Computed values

According to r²SCAN, InPdPt (C2/m) has a resistivity at 300 K of 7.8 μΩ cm. According to PBEsol, AuNb6Ta (Pm-3) (remark: doubtful) has a resistivity at 300 K of 127.7 μΩ cm. According to PBEsol, Ti6SiSn2 (P-62m) has a resistivity at 300 K of 34.2 μΩ cm. At the r²SCAN level, ZnAgSc2 (P4/mmm) shows a resistivity at 300 K of 27.0 μΩ cm. At the r²SCAN level, SnInAu (P63mc) shows a resistivity at 300 K of 23.5 μΩ cm. At the PBEsol level, Ir3Ru (Pmmm) shows a resistivity at 300 K of 5.7 μΩ cm. According to PBEsol, AlNbTi (P63/mmc) has a resistivity at 300 K of 27.0 μΩ cm. According to r²SCAN, MoTi2 (C2/m) has a resistivity at 300 K of 59.8 μΩ cm. According to PBEsol, WP (P63/mmc) (started as NiAs type) has a resistivity at 300 K of 17.2 μΩ cm. Experiment gives WP (orthorhombic MnP-type (B31), Pnma) a resistivity of 40 μΩ cm (single crystal, 295 K, four-probe resistivity). At the PBEsol level, Ga2ZnPdCa (I-4m2) shows a resistivity at 300 K of 18.3 μΩ cm. At the PBEsol level, CuNiCa2 (Amm2) shows a resistivity at 300 K of 10.4 μΩ cm. At the r²SCAN level, RuIrO4 (Cmmm) (superlattice, 1/1 stacking) shows a resistivity at 300 K of 13.1 μΩ cm.